Simulation summary

ordered SnSe$_{0.25}$S$_{0.75}$ [Pm-3m, No. 221], at the lattice parameters of Pb$_4$SeS$_3$ by MACE-MPA-0 (machine-learned potential) (remark: without LO-TO splitting) => top zone-centre optical mode 93 cm⁻¹
GeSi$_5$ [C2/m, No. 12] by DFT-LDA => density ρ 2.927 g/cm^3, average distance from each atom to its closest neighbor 2.343 angstrom, a-axis length 19.90 angstrom, cell parameter along the b axis 3.834 angstrom, c-axis length 6.336 angstrom, lattice angle β of the conventional cell 90.01 °
Ti$_4$Hf$_3$N$_7$ [R-3m, No. 166], 16 GPa by AM05 => computed band gap 0.00 eV
bixbyite indium oxide [Ia-3, No. 206], (001) in-plane biaxial strain of -2% by DFT (PBEsol) (remark: doubtful) => reciprocal of the direction-averaged inverse hole effective mass 3.179 m_0
PdKF$_3$ [Pm-3m, No. 221] by SevenNet-0 (machine-learned potential) => bulk modulus 63 GPa
ZrSi$_2$O$_6$ [C222, No. 21] by DFT (PBE) => computed minimum vertical band gap 5.317 eV
Mn$_6$Ca$_2$AsP$_4$ [I4mm, No. 107] by DFT (PBE) => E$_f$ -0.59 eV per atom
Ba2ZrTiO6 [P4/mmm], at 8 GPa by r2SCAN meta-GGA => reciprocal of the direction-averaged inverse hole effective mass 1.256 m_0
Sn$_4$Ge$_7$Si [P3m1, No. 156] by GFN1-xTB (tight binding) => elastic constant C$_{44}$ 17.89 GPa, isotropic Poisson ratio (VRH) 0.387, empirically predicted hardness H$_V$ 2.416 GPa, polycrystalline P-wave velocity 4.073 km s⁻¹, transverse wave speed c$_T$ in a polycrystalline solid 1.750 km s⁻¹, Debye temperature (elastic) 196.8 K
germanium dioxide (GeO$_2$) [C2/c, No. 15] by DFT (PBEsol) (remark: doubtful) => reciprocal of the direction-averaged inverse hole effective mass 5.359 m_0
AuPbAlAs2 [Pmmm] by DFT-LDA => density ρ 7.264 g/cm^3, average distance from each atom to its closest neighbor 2.668 angstrom, a-axis length 3.691 angstrom, cell parameter along the b axis 4.979 angstrom, c-axis length 7.226 angstrom, average nearest-neighbor distance at the 4-coordinate Au site 2.628 angstrom
rubidium fluorosulfite [P2_1/m], -1% biaxial strain parallel to (001) by DFT (PBEsol) => computed minimum vertical band gap 4.094 eV
VTeClBr [Imm2, No. 44] by PBE+D3(BJ) => density ρ 4.919 g/cm^3, average distance from each atom to its closest neighbor 2.492 angstrom, a-axis length 3.261 angstrom, cell parameter along the b axis 5.482 angstrom, c-axis length 11.10 angstrom, average nearest-neighbor distance at the 2-coordinate Te site 2.741 angstrom
Ti2SSe3, sheet by r2SCAN meta-GGA => computed minimum vertical band gap 0.734 eV
GeSSe, two-dimensional crystal, +4% in-plane biaxial strain by DFT (PBE) => computed minimum vertical band gap 0.726 eV
SnGeSb4Te8 [P1] by GLLB-SC => computed band gap 0.37 eV
Ti$_2$HfBa$_3$O$_9$ [Pmm2, No. 25], under uniaxial strain of +1.6% in the [010] direction, other dimensions fixed by DFT (PBE) (remark: doubtful) => reciprocal of the direction-averaged inverse hole effective mass 1.335 m_0
AlInCu$_2$O$_4$ [C2/m, No. 12], under +1.5% shear between [001] and [010] by DFT (PBEsol) => energy relative to the unstrained structure 0.615 meV per atom, shear stress 1.116 GPa
ordered Sn$_{0.5}$Ge$_{0.5}$S [Cc, No. 9] by PET-OMat-S (machine-learned potential) (remark: doubtful: it includes the strain energy of another functional's geometry) => E$_f$ -0.35 eV per atom
ordered W$_{0.5}$Mo$_{0.5}$Te$_2$ [P-6m2, No. 187], (0001) in-plane biaxial strain of +0.8% by rev-vdW-DF2 => energy relative to the unstrained structure 1.367 meV per atom, avg. in-plane stress (+ = tension) 1.184 GPa
Sc2InAl2N5 [R-3m], +2% uniaxial strain along [0001] by MACE-MPA-0 (machine-learned potential) (remark: without LO-TO splitting) => top zone-centre optical mode 651 cm⁻¹
Nb$_3$B$_4$ [Immm, No. 71], (001) in-plane biaxial strain of -3% by DFT (PBE) => electronic density of states near the Fermi level (within about 0.2 eV) 0.289 states/eV per atom, energy relative to the unstrained structure 37.74 meV per atom, avg. in-plane stress (+ = tension) -19.63 GPa
tetragonal SRO [I4/mcm, No. 140], (001) in-plane biaxial strain of -2% by MACE-MPA-0 (machine-learned potential) => energy relative to the unstrained structure 5.643 meV per atom, avg. in-plane stress (+ = tension) -3.687 GPa
Ni$_9$Fe$_2$Mn [P4/mmm, No. 123], (110) in-plane biaxial strain of +3% by DFT (PBEsol) => net spin moment 1.21 μB/atom
dhcp aluminum [P6$_3$/mmc, No. 194], 6 GPa by rSCAN => computed band gap 0.00 eV [measured: Al (Fm-3m) at ambient pressure: band gap = 0 eV (a metal, no gap)]
Hf2SnSiO8 [I-4m2] by r2SCAN meta-GGA => a-axis length 6.703 angstrom, c-axis length 6.378 angstrom, density ρ 7.322 g/cm^3, average distance from each atom to its closest neighbor 1.834 angstrom, minimum first-shell distance around Sn 1.909 angstrom, distance from tin to the furthest atom in its first coordination sphere 1.909 angstrom
magnesium oxide (MgO), -0.75% uniaxial strain parallel to [110] by rigid-ion Morse (force field) => V/N 9.5 Å³/atom [measured: unstrained MgO (Fm-3m): volume = 9.34 Å³/atom (diffraction)]
Mg2SiO4 [I4/mmm], at 5 GPa by rigid-ion Morse (force field) => V/N 9.3 Å³/atom [measured: Mg2SiO4 (Pnma) at ambient pressure: volume = 10.37 Å³/atom (diffraction)]
In$_4$P$_2$AsSb [R3m, No. 160] by DFT (PBE) => G$_H$ 24.32 GPa, Young's modulus (Voigt–Reuss–Hill average) 62.56 GPa, elastic constant C$_{11}$ 84.65 GPa, elastic constant C$_{12}$ 33.27 GPa, elastic constant C$_{13}$ 26.88 GPa, elastic constant C$_{33}$ 95.37 GPa
PbCaTe$_2$ [P4/mmm, No. 123] by TPSS (remark: doubtful) => reciprocal of the direction-averaged inverse hole effective mass 0.149 m_0
magnesium aluminate spinel [Fd-3m, No. 227] by DFT-LDA => computed minimum vertical band gap 5.391 eV
orthorhombic barium titanate by HSEsol => computed minimum vertical band gap 4.299 eV [measured: BaTiO3 (tetragonal, P4mm): smallest direct gap = 3.05 eV (single crystal, 298 K, from k^2 extrapolation, optical absorption edge)]